Simulation summary

vdW-DF-C09 gives Hf substituting for Co in C15 NbCo2 in Fd-3m (1 in 16) (remark: doubtful: it includes the strain energy of another functional's geometry) a substitution energy of 0.89 eV.

LDA gives a 2D form of RhAg2Cl6 in R-3, No. 148 (2 layers thick) a density of states within about 0.2 eV of the Fermi level of 1.190 states/eV per atom.

mBEEF predicts that V2Pd3S8 in P-3m1, No. 164 has a hole mass (harmonic mean over directions) of 1.373 m_e.

As measured, undoped LiNbO3 (R3c) has a band gap of 3.95 eV (optical absorption). r²SCAN gives K substituting for Nb in ilmenite-type LiNbO3 in R-3 (1 in 8) a computed widest gap near the Fermi level of 1.720 eV and a computed gap between filled and empty levels of 0.000 eV.

r²SCAN predicts that CoRh4Ir5 in P4/mmm, No. 123 has a density of states within about 0.4 eV of the Fermi level of 1.139 states/eV per atom, a spin polarisation near the Fermi level of -2.31 % and a largest spin moment on one atom of 1.925 μB.

HSEsol gives the (001) face of Ni2Nb in I4/mmm, No. 139 (7.8 Å thick) a computed band gap of 0.00 eV.

r²SCAN predicts that the (010) face of W2VGeSi5 in Fmm2, No. 42 (13.6 Å thick) has a surface energy of 2.48 J/m2.

PBEsol gives Hf substituting for Eu in EuAg5 in P6/mmm (1 in 6) a lattice constant a of 5.508 Å, a lattice constant c of 4.595 Å, a mean distance from the doped site to its 18 nearest neighbours of 3.443 Å and a change in volume per atom of -1.163 %.